DFT results

SevenNet-l3i5 (machine-learned potential) gives YC (Cmcm, no. 63) a V/N of 15.4 A^3/atom.

MEAM (force field) gives PtNi7 (P-6m2, no. 187) (under uniaxial strain of +1% in the [11-20] direction) an E_strain of 0.725 meV per atom and a uniaxial normal stress (compression negative) of 1.953 GPa.

DFT (r2SCAN) predicts that CdHg2Zn3Se6 (Pmm2, no. 25) has a lowest photon energy hν with α ≥ 10 μm⁻¹ of 2.201 eV, a 589 nm reflectivity of 27.48 %, an index of refraction at 589 nm of 3.164, a k (589 nm) of 0.335, an index of refraction at 193 nm of 1.873 and a k (193 nm) of 1.746.

MS-B86bl predicts that HfPd2In (P4/mmm) (+1.6% biaxial strain in the (001) plane, other dimensions held) has a DOS within ~0.2 eV of E_F of 0.493 states/eV per atom, a ⟨v_F⟩ of 4.168 10⁵ m/s, an E_strain of 8.039 meV per atom and an average in-plane stress (tensile positive) of 4.398 GPa.

PBEsol+D3 gives Ba2HgSbBi (Cmc21, no. 36) a calculated energy gap of 0.00 eV.

DFT (PBEsol) predicts that ordered Hg0.375Zn0.625S0.75Se0.25 (P3m1, no. 156) (+1.6% isotropic strain within the (0001) plane) has a V/N of 22.6 A^3/atom.

DFT (r2SCAN) predicts that Co4RuNi (P-6m2, no. 187) has a second-order elastic constant C13 of 134.2 GPa, a second-order elastic constant C33 of 392.4 GPa, a second-order elastic constant C44 of 97.99 GPa, a maximum site-projected spin moment of 1.940 μB, a ν_VRH of 0.317 and a longitudinal sound velocity v_l (polycrystalline) of 6.094 km/s.

SevenNet-0 (machine-learned potential) gives HfSnO4 (I-4m2, no. 119) a V/N of 14.3 A^3/atom.

hybrid DFT (HSE06) predicts that Ag7Pb3 (C2/m, no. 12) (at p = 7.5 GPa) has a calculated energy gap of 0.00 eV.

PBEsol+DMFT predicts that MgCrCo2B4 (Pmmm, no. 47) has a largest local d moment surviving at long times in the paramagnet of 0.197 μB, a largest instantaneous d-shell magnetic moment of 1.841 μB and a quasi-particle mass in units of the bare band mass of 1.341.

DFT (PBEsol) predicts that ScAu3O6 (P-1, no. 2) (remark: doubtful: two programs disagree under PBEsol) has an orientationally averaged effective hole mass (harmonic average) of 2.568 m0.

DFT (PBEsol) predicts that CoIn3 (P42/mnm, no. 136) (-1.6% isotropic strain within the (100) plane) has a V/N of 19.6 A^3/atom. Experiment gives unstrained CoIn3 (P42/mnm) a volume of 20.68 Å³/atom (diffraction).

PBEsol+DMFT gives Ba3CoV2O9 (P-3m1, no. 164) a largest local d moment surviving at long times in the paramagnet of 2.817 μB and a largest instantaneous d-shell magnetic moment of 2.858 μB.

DFT (r2SCAN) gives Zr2BAs (Cmcm, no. 63) a lattice parameter a of 3.710 angstrom, a b of 20.78 angstrom, a c-axis lattice parameter of 3.512 angstrom, a ρ of 6.578 g/cm³ and an average nearest-neighbor distance ⟨d_NN⟩ of 2.505 angstrom.

PBE0 gives Ag2HgSiS4 (Pmn21, no. 31) (-4.5% isotropic strain within the (001) plane) a calculated energy gap of 2.36 eV.

LC-ωPBE gives Ag4Zn2TiGeSe8 (C2) a calculated smallest direct gap of 6.601 eV.

DFT (r2SCAN) predicts that KLiMnCl6 (P312, no. 149) (remark: doubtful) has a conduction-band effective mass of 6.49 m0.

MACE-MPA-0 (machine-learned potential) predicts that Ca3Ti2O7 (Imm2, no. 44) has a V/N of 12.5 A^3/atom.

DFT (r2SCAN) predicts that Hf3Rh5 (Pbam, no. 55) has a DOS within ~0.4 eV of E_F of 0.440 states/eV per atom, a modulus of rigidity (Hill average) of 70.97 GPa, a Young's modulus E in the Hill approximation of 191.3 GPa, a ν_VRH of 0.347, a longitudinal sound velocity v_l (polycrystalline) of 4.739 km/s and a speed of sound (shear waves, polycrystal) of 2.291 km/s.

PET-OMat-S (machine-learned potential) gives Na2CuF4 (P21/c, no. 14) a V/N of 12.8 A^3/atom. Experiment gives it a volume of 12.26 Å³/atom (diffraction).

DFT (r2SCAN) gives Pd2Co3Pt2Ni (I-4m2, no. 119) (under biaxial strain of +1.5% in the (100) plane, other dimensions fixed) a spin polarisation near the Fermi level of -68.92 %, a maximum site-projected spin moment of 2.267 μB and an average in-plane stress (tensile positive) of 5.524 GPa.

DFT (r2SCAN) gives Al2CoSn (P63/mmc, no. 194) a formation energy of 0.01 eV/atom.

hybrid DFT (HSE06) gives SnSeTe (C2/m) (on the lattice of PtSeTe) a DOS within ~0.2 eV of E_F of 0.267 states/eV per atom.

LDA+U predicts that YCuF6 (R-3) has a maximum site-projected spin moment of 1.198 μB.